Q: What does perturbation theory (r2SCAN) give for the zinc beryllium sulfide ZnBe₄S₅ (Imm2) (temperature: 300, bands: hse06, carriers: holes, doping: 19)?
A: The electronic permittivity, as AMSET was given it is 5.1.

Task: estimate the a calculation of effective masses (r2SCAN on HSE06's structure, without spin-orbit coupling) result for the rubidium silver palladium chloride Rb₂AgPdCl₅ (I4mm).
Answer: mean hole mass 1.23 mₑ, density-of-states mass of the electrons 2.39 mₑ, electron mass in the lightest direction 0.98 mₑ, electron mass in the heaviest direction 5.44 mₑ, electrons' distance to the next band at their edge 3.59 eV and density-of-states mass of the holes 1.52 mₑ

Task: estimate the r2SCAN+U, harmonic result for layered LiCoO₂ (R3̄m).
Answer: lowest optical phonon at Γ (negative if imaginary) by r2SCAN+U 248 cm⁻¹, highest phonon at Γ without the LO shift by r2SCAN+U 616 cm⁻¹, lowest phonon among the waves that double the cell (negative if imaginary) by r2SCAN+U 88 cm⁻¹, most imaginary phonon (negative, or 0 if there is none) by r2SCAN+U 0 cm⁻¹, top of the phonon spectrum by r2SCAN+U 712 cm⁻¹ and mean phonon frequency by r2SCAN+U 434 cm⁻¹
Experimentally, it has a highest zone-centre phonon of 595 cm⁻¹ (rhombohedral layered, Raman spectroscopy).

Task: estimate the r2SCAN result for AlSbTe (Pnma).
Answer: magnetic moment 0.00 μB per atom